Computed values

crystal, space group, system, functional, calculated Eg [eV], experimental value
MgHg₃ZnTe₅, R3m, "+2.4% uniaxial deformation along [112̄0], cell otherwise fixed", hybrid DFT (HSE06), 0.4, -
S, Cmme, pressure: 1.5 GPa, DFT (LDA), 0.6, "S (orthorhombic, Fddd) at ambient pressure: band gap 2.6 eV"
ZrPtSn, P6̄2m, -, hybrid DFT (HSE06), 0.0, -
LiPdIn₂, Fm3̄m, -, LDA (VWN), 0.0, -
YCoP2, I-4m2, -, hybrid DFT (HSE06), 0.0, -
KSr₂InBr₆, R3, -, r2SCAN+SOC, 3.9, -
Ag2GeS3, Cc, "+1% biaxial strain in the (010) plane, other dimensions held", DFT (PBEsol), 0.3, unstrained Ag2GeS3 (Cmc21): band gap 1.98 eV (optical absorption edge)
wurtzite InAs, -, -, PBE0-1/3, 1.5, "InAs (wurtzite, P63mc): band gap 0.48 eV (nanostructure, 10 K, polarized photocurrent spectroscopy)"